At the WC level, a (11-20) slab of hexagonal lithium cobaltate (P6_3mc) (5.7 Å thick film) shows an electron work function of 4.64 eV. In experiments on LiCoO2 (R-3m), the work function is 4.36 eV (p-type).
According to AM05, orthorhombic PbSiO4 (Pmn2_1) has a cell volume per atom of 11.0 A^3/atom.
At the HSE06@PBE level, a (1 1 0) slab of cubic hafnium(IV) silicate (F-43m) (8.7 Å thick film) shows a theoretical band-gap energy of 2.46 eV. Experimentally, bulk HfSiO4 (amorphous) has a band gap of 6.0 eV.
According to DFT (PBE), a neutral Ge vacancy in GeSiO4 (Cmmm) (under +1.6% of biaxial strain in the (001) plane ({001} on the underlying tetragonal axes), 24-atom cell) (remark: doubtful: the moment doesn't fit the electron count, so bands are partly filled on this k-mesh) has a theoretical largest energy gap near the Fermi level of 2.601 eV and a theoretical electronic gap between occupied and empty levels of 0.000 eV.
At the r2SCAN meta-GGA level, tetragonal Th2N2Se (I4/mmm) shows a cell parameter a of 4.020 Å and a cell parameter along the c axis of 12.75 Å.
According to r2SCAN meta-GGA, the (001) surface of Zr2N (P42/mnm) (8.2 Å film) has an electron work function of 3.01 eV.
At the BLYP level, the (010) surface of NbW (Cmmm) (6.8 Å film) shows an electron work function of 3.84 eV.
According to PET-OMat-S (machine-learned potential), the neutral tin vacancy (V(Sn)) (site 2 of 3) in monoclinic Sn3SiGe4 (Cm) (32-atom simulation cell, with respect to the elemental phases) has a formation energy E_f of 1.94 eV.
At the rev-vdW-DF2 level, a 2D sheet of monoclinic SnNbS2Se2 (Pm) (1L) (remark: doubtful: it includes the strain energy of another functional's geometry) shows an E_form of -0.54 eV atom⁻¹.
According to r2SCAN meta-GGA, a (1 0 0) slab of tetragonal SnSiO4 (P-42_1m) (4.5 Å thick film) has an ionization potential of 8.33 eV.
At the r2SCAN+D3(BJ) level, SnSTe (P3m1) shows a cell volume per atom of 27.4 A^3/atom.
According to HSE06@PBE, neutral antisite tungsten on the molybdenum sublattice (W(Mo)) in trigonal MoWS2Se2 (P3m1) (calculated in a cell of 24 atoms) has a theoretical largest energy gap near the Fermi level of 1.215 eV and a theoretical electronic gap between occupied and empty levels of 1.215 eV. As measured, MoWS2Se2 (alloy, P63/mmc) has an optical gap of 1.74 eV (nanostructure, UV-Vis absorbance).
At the DFT-LDA level, CoNi (R-3m) shows a density of states within about 0.4 eV of the Fermi energy of 1.308 states/eV per atom, a spin polarization P close to the Fermi level of -58.91 % and a maximum local spin moment of 1.544 μ_B. Experiment gives CoNi (alloy, Fm-3m) an ordered moment of 1.8 μB (for Co, neutron diffuse scattering).
At the rev-vdW-DF2 level, a neutral B-on-Al antisite in AlBN2 (Cm) (32-atom cell) shows an average displacement of first-nearest-neighbor atoms away from the defect site of -0.208 Å and a displacement d_max of the most displaced host atom of 0.230 Å.
According to PBE+D3(BJ), S substituting for Se (site 4 of 4) in HfZrSe4 (P-3m1) (1 in 24) has a cell parameter a of 3.720 Å, a cell parameter along the c axis of 24.20 Å, a mean dopant–neighbour distance over the 3 closest atoms of 2.539 Å and a ΔV_atom/V_atom of -0.418 %.
At the DFT (PBE) level, SnGeSi2O8 (P1) (remark: doubtful) shows a directionally averaged hole effective mass (harmonic mean) of 2.042 m_0.